DFT results

ordered Hf0.5Zr0.5S2, 2D sheet, uniaxial strain of +2.4% parallel to the shortest primitive vector, no Poisson relaxation | DFT (LDA) | theoretical bandgap energy 1.06 eV
cubic perovskite SrNbO3, at a pressure of 5 GPa | DFT-PBE | a-axis length 4.026 Å | theoretical density 5.817 g/cc | mean nearest-neighbour (NN) spacing 2.179 Å | mean distance between the niobium site and the 6 closest atoms 2.013 Å [measured: SrNbO3 (cubic perovskite, Pm-3m) at ambient pressure: a = 4.02 Å]